Calculations on diamond-cubic tin with DFT (LDA) yield a compression modulus of 45 GPa. Measurements on it find a bulk modulus of 42.5 GPa (semiconducting form).
With MACE-MPA-0+D3(BJ) (machine-learned potential), we obtain for LaSc₂LuO₆ (lanthanum scandium lutetium oxide) (R3, No. 146) a compression modulus of 144 GPa.
With MACE-MPA-0 (machine-learned potential), we obtain for RuNi₃Ge₂Si₂ (Pm, No. 6) a compression modulus of 152 GPa.
With MACE-MPA-0 (machine-learned potential), we obtain for cubic perovskite rubidium niobate a compression modulus of 161 GPa.
Calculations on face-centered cubic platinum with DFT-PBE yield a compression modulus of 246 GPa. Experimentally, it has a bulk modulus of 282.7 GPa (298 K).
With PET-OMat-S (machine-learned potential), we obtain for TaNbC (tantalum niobium carbide) (P3m1, No. 156) a compression modulus of 220 GPa.
With PET-OMat-S (machine-learned potential), we obtain for WNbO₄ (tungsten niobium oxide) (P4̄2₁m, No. 113) (remark: doubtful: it relaxed to a cell whose proportions differ from the given one's by over 8%) a compression modulus of 196 GPa.
With DFT-PBE, we obtain for ordered Ga₀.₅Al₀.₅P (P3m1, No. 156) a compression modulus of 80 GPa.
Calculations on CdZn₅S₅Se (P3m1, No. 156) with Stillinger-Weber (force field) yield a compression modulus of 81 GPa.
With DFT (r2SCAN), we obtain for YNiSb (yttrium nickel antimonide) (F4̄3m, No. 216) a compression modulus of 98 GPa.
With PET-OMat-S (machine-learned potential), we obtain for Cr₃PdN (chromium palladium nitride) (Pm3̄m, No. 221) a compression modulus of 151 GPa.
With EAM (force field), we obtain for Pd₂Pt₃Ni₃ intermetallic (Pmmm, No. 47) a compression modulus of 219 GPa.
Calculations on Li₂ScTaCo₄ intermetallic (R3̄m, No. 166) with MACE-MPA-0 (machine-learned potential) yield a compression modulus of 133 GPa.
Calculations on stishovite (silica) with DFT-PBEsol yield a compression modulus of 291 GPa. Experimentally, it has a bulk modulus of 300 GPa (polycrystal, ultrasonic velocities and Archimedes density).
Calculations on Cu₄AlGa₃O₈ (copper aluminum gallium oxide) (P3̄m1, No. 164) with SevenNet-l3i5 (machine-learned potential) yield a compression modulus of 158 GPa.
Calculations on Al₃P₂As (Cc, No. 9) with GFN1-xTB (tight binding) yield a compression modulus of 70 GPa.
With DFT-PBEsol, we obtain for fluorite-type nickel disilicide a compression modulus of 159 GPa.
Calculations on trigonal tellurium with DFT-PBEsol yield a compression modulus of 37 GPa. Measurements on Te (P3121) find a bulk modulus of 23 GPa (measurement temperature between 1 and 300 K).
Calculations on 6H-GeC (P63mc) (started as P63mc (form 1)) with PET-MAD-S 1.6+D3(BJ) (machine-learned potential) yield a compression modulus of 184 GPa.
Calculations on zinc-blende SiGe (F-43m) with GFN1-xTB (tight binding) yield a compression modulus of 76 GPa.
With DFT-PBEsol, we obtain for gallium phosphide (F4̄3m, No. 216) (with the lattice vectors of InP) a compression modulus of 26 GPa. In the lab, unstrained GaP (zincblende, F-43m) shows a bulk modulus of 88.7 GPa.
With DFT-PBE, we obtain for PtIn2 (Fm-3m) a compression modulus of 90 GPa.
Calculations on Hg₂PF (R3m, No. 160) with SevenNet-l3i5 (machine-learned potential) yield a compression modulus of 43 GPa.
With MEAM (force field), we obtain for L10 NiFe (P4/mmm) a compression modulus of 180 GPa.